Simulation summary

| Crystal | Space group | Case | Method | Remark | Result | expt. |
|---|---|---|---|---|---|---|
| beta-tridymite SiO2 | P6_3/mmc | - | LAK | doubtful | hole effective mass (harmonic mean over directions) 1.540 m_e | - |
| Ba2SrWO6 (barium strontium tungsten oxide) | R-3 | - | r²SCAN | doubtful | hole effective mass (harmonic mean over directions) 2.766 m_e | - |
| WMoS2Se2 | Pm | +1.5% biaxial strain in the (001) plane | vdW-DF-cx | - | hole effective mass (harmonic mean over directions) 0.681 m_e | - |
| Ag4ClI3 | P3m1 | +2% uniaxial strain along [11-20] | PBE+D3(BJ) | - | hole effective mass (harmonic mean over directions) 0.652 m_e; strain-induced change in total energy 0.483 meV/atom; longitudinal stress in uniaxial tension (+) or compression (−) 0.288 GPa | - |
| La2GaInO6 (lanthanum gallium indium oxide) | R-3 | - | WC | - | hole effective mass (harmonic mean over directions) 1.569 m_e | - |
| Li6CdO4 (lithium cadmium oxide) | P4_2/nmc | - | LDA (VWN) | - | hole effective mass (harmonic mean over directions) 1.633 m_e | - |
| WMoS3Se | P3m1 | ε_biax = +1% in the (0001) plane | GFN1-xTB (tight binding) | - | hole effective mass (harmonic mean over directions) 0.626 m_e; strain-induced change in total energy 2.218 meV/atom; direction-averaged in-plane stress σip (positive for tension) 1.964 GPa | - |
| NaLaZr2O6 (sodium lanthanum zirconium oxide) | Pmm2 | under 9 GPa | GGA-PBE | doubtful | hole effective mass (harmonic mean over directions) 1.905 m_e | - |
| Mg2ZnCdO4 (magnesium zinc cadmium oxide) | P-4m2 | uniaxially strained by -1% along [110] | GGA-PBEsol | - | hole effective mass (harmonic mean over directions) 0.693 m_e; strain-induced change in total energy 0.116 meV/atom; longitudinal stress in uniaxial tension (+) or compression (−) -0.488 GPa | - |
| La2AlTaO7 (lanthanum aluminum tantalum oxide) | Cmmm | - | r²SCAN | - | hole effective mass (harmonic mean over directions) 1.410 m_e | - |
| HfSn3S7Se | P3m1 | - | PBE+D3(BJ) | - | hole effective mass (harmonic mean over directions) 0.309 m_e | - |
| YGaN2 | R-3m | - | GGA-PBEsol | - | hole effective mass (harmonic mean over directions) 0.650 m_e | - |
| AlTaO4 | Cmmm | - | r²SCAN | - | hole effective mass (harmonic mean over directions) 1.635 m_e | - |
| half-Heusler TiCoSb | F-43m | at 6 GPa | GGA-PBEsol | doubtful | hole effective mass (harmonic mean over directions) 0.760 m_e | TiCoSb (half-Heusler C1b, F-43m) at ambient pressure: hole mass 1.9 m_e (single crystal, heavy holes, ARPES) |
| Sr2HfZrO6 (strontium hafnium zirconium oxide) | P2_1/c | - | GGA-PBEsol | doubtful | hole effective mass (harmonic mean over directions) 4.257 m_e | - |
| ZnIn2S4 (zinc indium sulfide) | I-4 | - | GGA-PBEsol | - | hole effective mass (harmonic mean over directions) 0.383 m_e; arithmetic mean of the Voigt and Reuss shear moduli 20.05 GPa; polycrystalline Young's modulus (Hill) 50.82 GPa; elastic stiffness constant C11 50.61 GPa; elastic stiffness constant C12 31.62 GPa | - |